## AgCuSi (P-6m2, no. 187)
HSE results
calculated band-gap energy: 0.0 eV

## MgLaAgAu (R3m)
vdW-DF-cx results
calculated band-gap energy: 0.0 eV

## Ti3Ru3GeSi2 (P-62m, no. 189)
optB86b-vdW results
calculated band-gap energy: 0.0 eV

## NiPtAg2O4 (P2/m), +3% uniaxial strain along [010], other dimensions held
HSE results
calculated band-gap energy: 1.9 eV

## Cd3Sn3BiAs2Sb3 (Cm, no. 8)
BLYP results
calculated band-gap energy: 0.0 eV

## GaAl4P5 (I-4m2, no. 119)
HSE results
calculated band-gap energy: 2.3 eV

## RuO4 (I-42m), at 6 GPa
optB88-vdW results
calculated band-gap energy: 1.6 eV

## MgSiAs2 (Cm, no. 8)
DFT-LDA results
remark: doubtful: the gap is so narrow that the bands may be crossed or inverted
calculated band-gap energy: 0.0 eV
expt.: MgSiAs2 (I-42d): band gap 1.83 eV